First-principles data

Task: estimate the an independent-particle absorption spectrum (r2SCAN+rVV10, shifted to HSE06's gap) result for SrPbTe₂ (I4₁/amd, no. 141) (gap: HSE06, wavelength: 589, thickness: 500).
Answer: calculated height of the onset of absorption above the band gap 0.03 eV, refractive index at 589 nm 5.23 and birefringence at 589 nm 2.312

Q: What does r2SCAN+rVV10 give for NaAcS₂ (R-3m, no. 166)?
A: The electrons' least distance to the next band, among the states near their edge is 2.11 eV, the electron mass in the lightest direction is 0.58 mₑ, the electron mass in the heaviest direction is 0.59 mₑ, the distance from the electrons' edge to the other spin's is 0.00 eV, the electrons' distance to the next band at their edge is 2.49 eV and the holes' least distance to the next band, among the states near their edge is 0.08 eV.

Q: What does r2SCAN+rVV10 give for the (110) facet of NaLi₂Sb (Fm-3m, no. 225)?
A: The surface energy is 0.63 J/m².

Q: What does HSE06 hybrid DFT give for wurtzite copper monoiodide?
A: The volume is 28.3 Å³ per atom.
Measurements on CuI (P63mc) find a volume of 28.51 Å³/atom (diffraction).

Q: What does HSE06 hybrid DFT give for NaTaOCl4 (C2)?
A: The calculated band gap is 4.04 eV.

Task: estimate the r2SCAN meta-GGA result for V12WN3 (R-3).
Answer: volume 12.0 Å³ per atom

Q: What does HSE06 hybrid DFT give for Gd₃SiON₃H₂ (Cmc2₁, no. 36)?
A: The calculated band gap is 2.46 eV.

Q: What does r2SCAN+rVV10 give for the (100) facet of Ag₄PbMg₁₃In₂Te₂₀ (I-4, no. 82)?
A: The ionization energy is 5.45 eV.

Q: What does HSE06 hybrid DFT give for half-Heusler HfPdSn?
A: The calculated band gap is 0.57 eV.

Q: What does r2SCAN meta-GGA give for BaYPt₄ (F-43m, no. 216)?
A: The density is 14.02 g/cm³, the energy above competing phases is 131 meV/atom, the cohesive energy is 5.71 eV/atom and the states at Fermi level is 0.73 per eV per atom.

Q: What does a learned potential, on slabs that it relaxed and DFT didn't give for MgPtO₂(OH)₂ (P6₃/m, no. 176)?
A: The mean surface energy of the equilibrium shape, from slabs that a learned potential relaxed and DFT didn't is 0.58 J/m², the share of the equilibrium shape on its main form of face, from slabs that a learned potential relaxed and DFT didn't is 77 %, the flatness of the equilibrium shape, from slabs that a learned potential relaxed and DFT didn't is 1, the elongation of the equilibrium shape, from slabs that a learned potential relaxed and DFT didn't is 2.86 and the sphericity of the equilibrium shape, from slabs that a learned potential relaxed and DFT didn't is 0.81.

Q: What does r2SCAN meta-GGA give for RbAgIn₂O₄ (P-3m1, no. 164) (elements: metals)?
A: The energy of the cheapest swap of two unlike atoms is 1.39 eV.

Task: estimate the r2SCAN meta-GGA result for the (11-1) facet of Sc₈C₅ (C2/m, no. 12).
Answer: work function 3.18 eV

Q: What does r2SCAN meta-GGA give for Ag₅BiF₈ (I-4m2, no. 119)?
A: The formation energy is -1.57 eV per atom.

Q: What does r2SCAN meta-GGA give for V8MnAl (P4/m)?
A: The density is 6.03 g/cm³, the energy above competing phases is 67 meV/atom, the cohesive energy is 4.51 eV/atom and the states at Fermi level is 1.10 per eV per atom.

Q: What does r2SCAN meta-GGA give for Cs8Hf2Zr2Ti11GeO35Te (P1)?
A: The volume is 18.4 Å³ per atom.